Calculated properties

With r²SCAN, we obtain for BaMnCuAs₂ (barium manganese copper arsenide) (P4/nmm, No. 129) a maximum local moment m_max of 3.92 μB, a J_s of 0.00 T, an absolute DOS spin polarization at E_F of 0.00 % and an energy gain of the FM state over the most stable alternative spin configuration of -394 meV per magnetic atom.
Calculations on GdZnAlGe₂ (gadolinium zinc aluminum germanide) (P3m1, No. 156) with r²SCAN+rVV10 (remark: the magnetic order is undecided) yield a maximum local moment m_max of 7.05 μB, a J_s of 0.00 T, an absolute DOS spin polarization at E_F of 0.00 % and an energy gain of the FM state over the most stable alternative spin configuration of -1 meV per magnetic atom.
With r²SCAN, we obtain for intermetallic MnAu₂ (I4/mmm, No. 139) (remark: the magnetic order is undecided) a maximum local moment m_max of 4.15 μB, a J_s of 0.98 T, an absolute DOS spin polarization at E_F of 14 % and an energy gain of the FM state over the most stable alternative spin configuration of 2 meV per magnetic atom. In the lab, it shows an ordered moment of 3.04 μB (tetragonal, for Mn, 290 K) and a saturation moment per atom of 1.16 μB (tetragonal, in a saturating field, field-induced ferromagnetic state, extrapolated to infinite field and 0 K, magnetization).
Calculations on AsHf₁₅O₅₆Y₁₆ (R3̄m, No. 166) with r²SCAN (remark: the magnetic order is undecided) yield a maximum local moment m_max of 0.19 μB and a J_s of 0.01 T.
With r²SCAN, we obtain for Mn₄O₂₄PbSb₄Sr₇ (I4̄, No. 82) a maximum local moment m_max of 3.25 μB, a J_s of 0.37 T and an energy gain of the FM state over the most stable alternative spin configuration of 3 meV per magnetic atom.
With r²SCAN, we obtain for Sr7MnRh8Te8O48 (C2) (remark: the magnetic order is undecided) a maximum local moment m_max of 4.39 μB, a J_s of 0.04 T and an energy gain of the FM state over the most stable alternative spin configuration of -1 meV per magnetic atom.
Calculations on GeMoO₄ (C2/m, No. 12) with HSE yield a maximum local moment m_max of 0.54 μB and a J_s of 0.00 T.
With r²SCAN, we obtain for ScTiSb (P4/nmm) a maximum local moment m_max of 0.67 μB, a J_s of 0.00 T, an absolute DOS spin polarization at E_F of 0.00 % and an energy gain of the FM state over the most stable alternative spin configuration of -17 meV per magnetic atom.
Calculations on MgFe2Se4 (P-1) with r²SCAN yield a maximum local moment m_max of 3.49 μB, a J_s of 0.00 T and an energy gain of the FM state over the most stable alternative spin configuration of -121.1 meV per magnetic atom.
With GGA-PBEsol, we obtain for Zn₈Ga₁₅WO₃₂ (zinc gallium tungsten oxide) (R3̄m, No. 166) (remark: the magnetic order is undecided) a maximum local moment m_max of 1.19 μB, a J_s of 0.05 T, an absolute DOS spin polarization at E_F of 89 % and an energy gain of the FM state over the most stable alternative spin configuration of 0.0 meV per magnetic atom.
Calculations on Cr₃Nb₅Se₂₀ (chromium niobium selenide) (Pm, No. 6) with r²SCAN+rVV10 (remark: the magnetic order is undecided) yield a maximum local moment m_max of 2.83 μB, a J_s of 0.17 T, an absolute DOS spin polarization at E_F of 1 % and an energy gain of the FM state over the most stable alternative spin configuration of 0.0 meV per magnetic atom.
Calculations on Fe8Al3 (R-3m) with r²SCAN yield a maximum local moment m_max of 2.66 μB, a J_s of 1.70 T, an absolute DOS spin polarization at E_F of 52 % and an energy gain of the FM state over the most stable alternative spin configuration of 40 meV per magnetic atom.
Calculations on Sr₃Ir₂O₇ (strontium iridium oxide) (P2/c, No. 13) with r²SCAN+rVV10 yield a maximum local moment m_max of 0.34 μB, a J_s of 0.00 T and an energy gain of the FM state over the most stable alternative spin configuration of -4 meV per magnetic atom. Experimentally, Sr3Ir2O7 (Ccce) has an ordered moment of 0.36 μB (for Ir).
With HSE, we obtain for Ba₃Nb₂O₇ (barium niobium oxide) (I4/mmm, No. 139) a maximum local moment m_max of 0.10 μB and a J_s of 0.03 T.
Calculations on intermetallic LaScGa (P4/nmm, No. 129) with r²SCAN+rVV10 yield a maximum local moment m_max of 0.30 μB, a J_s of 0.15 T, an absolute DOS spin polarization at E_F of 66 % and an energy gain of the FM state over the most stable alternative spin configuration of 32 meV per magnetic atom.
Calculations on La₄IrO₇ (lanthanum iridium oxide) (C2/m, No. 12) with r²SCAN (remark: the magnetic order is undecided) yield a maximum local moment m_max of 0.17 μB, a J_s of 0.02 T, an absolute DOS spin polarization at E_F of 26 % and an energy gain of the FM state over the most stable alternative spin configuration of 0.0 meV per magnetic atom.
Calculations on intermetallic Nb₂ReMn₃ (P6₃/mmc, No. 194) with r²SCAN yield a maximum local moment m_max of 2.78 μB, a J_s of 0.00 T, an absolute DOS spin polarization at E_F of 0.00 % and an energy gain of the FM state over the most stable alternative spin configuration of -106 meV per magnetic atom.
With r²SCAN, we obtain for NiMn₂Se₄ (nickel manganese selenide) (Fd3̄m, No. 227) a maximum local moment m_max of 3.78 μB, a J_s of 0.50 T, an absolute DOS spin polarization at E_F of 95 % and an energy gain of the FM state over the most stable alternative spin configuration of 83 meV per magnetic atom.
With r²SCAN+U, we obtain for MoO₅P (P4/n, No. 85) (remark: the magnetic order is undecided) a maximum local moment m_max of 0.43 μB, a J_s of 0.14 T and an energy gain of the FM state over the most stable alternative spin configuration of 0.0 meV per magnetic atom.
With r²SCAN+rVV10, we obtain for Mn₂Ga₂Se₅ (manganese gallium selenide) (P3̄m1, No. 164) a maximum local moment m_max of 4.32 μB, a J_s of 0.00 T and an energy gain of the FM state over the most stable alternative spin configuration of -46 meV per magnetic atom.
Calculations on NiNb4S8 (P63/mmc) with r²SCAN yield a maximum local moment m_max of 1.23 μB, a J_s of 0.09 T, an absolute DOS spin polarization at E_F of 7 % and an energy gain of the FM state over the most stable alternative spin configuration of 29 meV per magnetic atom.
Calculations on CsCeCdTe₃ (cesium cerium cadmium telluride) (Cmcm, No. 63) with r²SCAN+rVV10 yield a maximum local moment m_max of 1.05 μB, a J_s of 0.00 T and an energy gain of the FM state over the most stable alternative spin configuration of -1 meV per magnetic atom.
With r²SCAN, we obtain for ScWSi (scandium tungsten silicide) (P6̄2m, No. 189) (remark: the magnetic order is undecided) a maximum local moment m_max of 0.34 μB, a J_s of 0.13 T, an absolute DOS spin polarization at E_F of 30 % and an energy gain of the FM state over the most stable alternative spin configuration of 1 meV per magnetic atom.
With r²SCAN, we obtain for LiCuMnO₄ (lithium copper manganese oxide) (Imma, No. 74) a maximum local moment m_max of 2.52 μB, a J_s of 0.17 T and an energy gain of the FM state over the most stable alternative spin configuration of -76 meV per magnetic atom.
Calculations on Au₂GeNiO₄ (P2/m, No. 10) with r²SCAN+U yield a maximum local moment m_max of 1.68 μB, a J_s of 0.00 T and an energy gain of the FM state over the most stable alternative spin configuration of -5 meV per magnetic atom.
Calculations on intermetallic Mn₃FeGa₂ (Cm, No. 8) with r²SCAN (remark: the magnetic order is undecided) yield a maximum local moment m_max of 3.54 μB, a J_s of 0.00 T, an absolute DOS spin polarization at E_F of 0.00 % and an energy gain of the FM state over the most stable alternative spin configuration of -5 meV per magnetic atom.
Calculations on clinopyroxene CaMnO₆Si₂ with r²SCAN+U yield a maximum local moment m_max of 4.22 μB, a J_s of 0.00 T and an energy gain of the FM state over the most stable alternative spin configuration of -9 meV per magnetic atom.
Calculations on PrMnSi (praseodymium manganese silicide) (P4/nmm, No. 129) with r²SCAN (remark: 4f moments left out) yield a maximum local moment m_max of 3.62 μB, a J_s of 0.00 T, an absolute DOS spin polarization at E_F of 0.00 % and an energy gain of the FM state over the most stable alternative spin configuration of -117 meV per magnetic atom. Experimentally, PrMnSi (Pmmn) has an ordered moment of 2.86 μB (for Mn, 2 K, neutron powder diffraction).
Calculations on CaCoOS (P63mc) with r²SCAN+U yield a maximum local moment m_max of 2.32 μB, a J_s of 0.00 T and an energy gain of the FM state over the most stable alternative spin configuration of -28 meV per magnetic atom. When it is measured, the ordered moment is 2.72 μB (for Co, 8 K, neutron powder diffraction).
Calculations on intermetallic Tc₃Ni₉Ga₃Al (P4/mmm, No. 123) with r²SCAN yield a maximum local moment m_max of 1.01 μB, a J_s of 0.00 T and an absolute DOS spin polarization at E_F of 0.00 %.
With r²SCAN, we obtain for L12 Fe₃Pt (Pm3̄m, No. 221) a maximum local moment m_max of 3.11 μB, a J_s of 2.08 T, an absolute DOS spin polarization at E_F of 77 % and an energy gain of the FM state over the most stable alternative spin configuration of 118 meV per magnetic atom. Measurements on Fe3Pt (Pm-3m) find an ordered moment of 2.7 μB (ordered fcc, for Fe) and a saturation moment per atom of 2.15 μB.
With r²SCAN, we obtain for CsMn₂P₂ (cesium manganese phosphide) (I4/mmm, No. 139) a maximum local moment m_max of 3.51 μB, a J_s of 0.00 T, an absolute DOS spin polarization at E_F of 0.00 % and an energy gain of the FM state over the most stable alternative spin configuration of -260 meV per magnetic atom. Measurements on it find an ordered moment of 2.94 μB (for Mn, at 3.5 K, by neutron diffraction, on a powder).